First-principles data

PBE0 predicts that ScInAl2N4 (P3m1) has a theoretical minimum direct band gap of 3.577 eV.
HSE06 predicts that Mg2GeO4 (#122) (+3% biaxial strain in the (001) plane, other dimensions held) has a theoretical minimum direct band gap of 4.834 eV, an energy relative to the unstrained structure of 15.44 meV per atom and a ⟨σ∥⟩ (tension positive) of 6.817 GPa. As measured, Mg2GeO4 (spinel, Fd-3m) has an optical gap of 5.1 eV (film, spectroscopic ellipsometry).
B3PW91 predicts that HgMoO4 (P2/c) has a theoretical minimum direct band gap of 3.587 eV and a median energy of optical transitions of 6.857 eV.
HSE06 predicts that Ti2Al2O7 (#15) (at 6 GPa) has a theoretical minimum direct band gap of 5.307 eV.
HSE06 gives triclinic V2Mg2O7 (+0.5% uniaxial strain along [010]) a theoretical minimum direct band gap of 4.604 eV, a reciprocal of the direction-averaged inverse hole effective mass of 3.087 m_0, an energy relative to the unstrained structure of 0.129 meV per atom and a uniaxial normal stress (compression negative) of 0.725 GPa.
PBEsol gives Si5Ge3Sn2 (Cm) (-1.5% uniaxial strain along [001]) (remark: doubtful: the gap is so narrow that the bands may be crossed or inverted) a theoretical minimum direct band gap of 0.300 eV.
HSE06+D3(BJ) gives C8H8Fe2N8O4S2 (#2) (at 0.5 GPa) (remark: doubtful: the cell isn't fully relaxed) a theoretical minimum direct band gap of 2.636 eV.
DD-r2SCANH predicts that COS (#160) (+2% biaxial strain in the (10-10) plane) has a theoretical minimum direct band gap of 8.928 eV.
HSE06 predicts that Cu2SrGeSe4 (#121) has a theoretical minimum direct band gap of 1.012 eV.
r2SCAN0 gives Y6WS12 (R-3) (-2.4% biaxial strain in the (0001) plane) a theoretical minimum direct band gap of 2.288 eV.
MS0 predicts that C5H4N2O2 (#11) (at 1 GPa) has a theoretical minimum direct band gap of 3.387 eV.
TPSSh predicts that C6H11NSe5 (P1) has a theoretical minimum direct band gap of 2.277 eV.
PBEsol gives pavonite (Bi3AgS5) (+3% biaxial strain in the (100) plane) a theoretical minimum direct band gap of 0.346 eV. Measurements on unstrained Bi3AgS5 (C2/m) find a band gap of 0.6 eV (polycrystal, 295 K, diffuse reflectance absorption edge).
PBEsol gives Cu2SrO2 (#141) (+0.5% biaxial strain in the (110) plane) a theoretical minimum direct band gap of 1.653 eV. Experimentally, Cu2SrO2 (I41/amd) has a band gap of 3.2 eV (p-type).
HSE06 gives stannite Cu2CdGeSe4 (I-42m) (+1.2% uniaxial strain along [110]) a theoretical minimum direct band gap of 0.827 eV. Experimentally, unstrained Cu2CdGeSe4 (tetragonal stannite, I-42m) has a band gap of 1.2 eV (single crystal, 300 K, optical absorption).
r2SCANh gives cinnabar (HgS) (#154) a theoretical minimum direct band gap of 2.564 eV. Experimentally, it has a band gap of 2.0 eV (hexagonal, 300 K).